First-principles data

## Hf2ScKO6 (P4/mmm)
DFT (r2SCAN) results
lattice constant a: 4.022 Å
unit cell dimension c: 8.114 Å
density: 6.795 g/cm^3
average nearest-neighbour interatomic distance: 2.166 Å

## In2V3O8 (P4bm)
PBE+U results
lattice constant a: 9.053 Å
unit cell dimension c: 5.673 Å

## Au5Ag6In3 (P3m1), -1.5% biaxial strain in the (0001) plane
DFT (PBEsol) results
lattice constant a: 2.946 Å
unit cell dimension c: 33.05 Å
density: 13.21 g/cm^3
average nearest-neighbour interatomic distance: 2.882 Å
minimum distance from Ag to its nearest neighbors: 2.845 Å
longest Ag–neighbour distance in the first coordination sphere: 2.988 Å

## K2SbNbO6 (Pmm2), -3% biaxial strain in the (100) plane
DFT (PBEsol) results
lattice constant a: 4.027 Å
unit-cell edge length b: 7.691 Å
unit cell dimension c: 3.885 Å
density: 5.367 g/cm^3
average nearest-neighbour interatomic distance: 2.106 Å
minimum distance from Nb to its nearest neighbors: 1.924 Å

## PbCaTa2O6 (P4/mmm), at 8 GPa
DFT (PBEsol) results
lattice constant a: 3.958 Å
unit cell dimension c: 7.940 Å
density: 9.415 g/cm^3
average nearest-neighbour interatomic distance: 2.131 Å
average Ta-site bond length (6 nearest neighbors): 1.982 Å

## 1T-TiSe2 (P-3m1), -1.5% biaxial strain in the (0001) plane
PBE+D3(BJ) results
lattice constant a: 3.429 Å
unit cell dimension c: 5.907 Å
density: 5.681 g/cm^3
average nearest-neighbour interatomic distance: 2.531 Å
minimum distance from Ti to its nearest neighbors: 2.531 Å
longest Ti–neighbour distance in the first coordination sphere: 2.531 Å
experiment: unstrained TiSe2 (1T, P-3m1): a = 3.537, c = 6.007 Å (powder); unstrained TiSe2 (hexagonal, P-3m1): density = 5.26 g/cm³

## GaAlB2N4 (Pm)
DFT (PBE) results
lattice constant a: 4.758 Å
unit-cell edge length b: 2.886 Å
unit cell dimension c: 4.989 Å
density: 4.227 g/cm^3
average nearest-neighbour interatomic distance: 1.653 Å
lattice parameter β (conventional cell): 90.07 degrees

## PrCd3 (R-3m)
DFT (PBE) results
lattice constant a: 5.199 Å
unit cell dimension c: 12.81 Å
density: 7.944 g/cm^3
average nearest-neighbour interatomic distance: 3.181 Å
minimum distance from Cd to its nearest neighbors: 3.180 Å
longest Cd–neighbour distance in the first coordination sphere: 3.221 Å

## phenacite-type trigermanium tetranitride, +0.75% biaxial strain in the (0001) plane
DFT (PBEsol) results
lattice constant a: 8.117 Å
unit cell dimension c: 3.074 Å
density: 5.186 g/cm^3
average nearest-neighbour interatomic distance: 1.843 Å
minimum distance from N to its nearest neighbors: 1.843 Å
longest N–neighbour distance in the first coordination sphere: 1.859 Å
experiment: unstrained Ge3N4 (phase not stated): density = 5.24 g/cm³ (298 K); unstrained Ge3N4 (β, P63/m): a = 8.032, c = 3.078 Å

## high-temperature hexagonal caesium copper trichloride
DFT (PBE) results
lattice constant a: 7.343 Å
unit cell dimension c: 6.038 Å
density: 3.566 g/cm^3
average nearest-neighbour interatomic distance: 2.701 Å
experiment: a = 7.212, c = 6.141 Å (α, single crystal, 430 K, X-ray diffraction)

## Y2Mn12GaGe11 (P6mm)
DFT (PBE) results
lattice constant a: 5.180 Å
unit cell dimension c: 16.30 Å

## Sn2Ge2SeSTe2 (Pm)
rev-vdW-DF2 results
lattice constant a: 4.790 Å
unit-cell edge length b: 4.089 Å
unit cell dimension c: 11.30 Å
density: 5.620 g/cm^3
average nearest-neighbour interatomic distance: 2.681 Å
lattice parameter β (conventional cell): 90.25 degrees

## Be5Fe2Al4 (C2/m), -1.2% biaxial strain in the (001) plane
DFT (PBE) results
lattice constant a: 7.445 Å
unit-cell edge length b: 4.320 Å
unit cell dimension c: 7.853 Å
density: 3.595 g/cm^3
average nearest-neighbour interatomic distance: 2.289 Å
minimum distance from Al to its nearest neighbors: 2.456 Å

## Co2Ni2SbAs3 (Pmm2), at 20 GPa
DFT (PBEsol) results
lattice constant a: 3.519 Å
unit-cell edge length b: 4.814 Å
unit cell dimension c: 6.122 Å
density: 9.315 g/cm^3
average nearest-neighbour interatomic distance: 2.321 Å
average Sb-site bond length (6 nearest neighbors): 2.428 Å

## PtZrSi2 (Pmn21), -2.4% biaxial strain in the (010) plane
DFT (PBE) results
lattice constant a: 3.993 Å
unit-cell edge length b: 5.985 Å
unit cell dimension c: 5.221 Å
density: 9.115 g/cm^3
average nearest-neighbour interatomic distance: 2.574 Å
minimum distance from Zr to its nearest neighbors: 2.739 Å

## PtHfS4 (P2/m), -2% biaxial strain in the (100) plane
PBE+D3(BJ) results
lattice constant a: 5.719 Å
unit-cell edge length b: 3.524 Å
unit cell dimension c: 5.764 Å
density: 7.179 g/cm^3
average nearest-neighbour interatomic distance: 2.438 Å
minimum distance from S to its nearest neighbors: 2.410 Å